## Sc4TiVPd6 in C2/m
r2SCAN meta-GGA results
remark: doubtful
volume: 17.1 Å³/atom

## rutile GeO2 in P42/mnm
DFT (PBEsol) results
volume: 9.4 Å³/atom
experiment: volume 9.26 Å³/atom (diffraction)

## Ni2CuIn in P4/mmm
r2SCAN meta-GGA results
volume: 13.0 Å³/atom

## ordered Cs1.5Rb0.5CuAs in Pm
r2SCAN meta-GGA results
volume: 34.1 Å³/atom

## ordered Cd0.75Hg0.25Te in P-43m
HSE06 hybrid DFT results
volume: 35.4 Å³/atom

## tetragonal silver indium diselenide, under biaxial strain of +1% in the (110) plane
HSE06 hybrid DFT results
volume: 28.6 Å³/atom
experiment: unstrained AgInSe2 (I-42d): volume 27.27 Å³/atom (diffraction)

## Fr2RbH3 in I4/mmm
revTPSS results
volume: 31.9 Å³/atom

## CuScAl4O8 in R3m
r²SCAN+D3(BJ) results
volume: 9.7 Å³/atom

## CuGa3P2Te2 in P-4m2
PET-MAD-S 1.6 (machine-learned potential) results
volume: 23.6 Å³/atom

## ScZr2Al in I-4m2
DFT (PBEsol) results
volume: 20.4 Å³/atom

## antimony tribromide in P-1, external pressure of 4 GPa
rVV10 results
volume: 29.2 Å³/atom
experiment: SbBr3 (P212121) at ambient pressure: volume 34.39 Å³/atom (diffraction)

## In4GaAl3Sb8 in I-4m2
PET-MAD-S 1.6+D3(BJ) (machine-learned potential) results
volume: 31.5 Å³/atom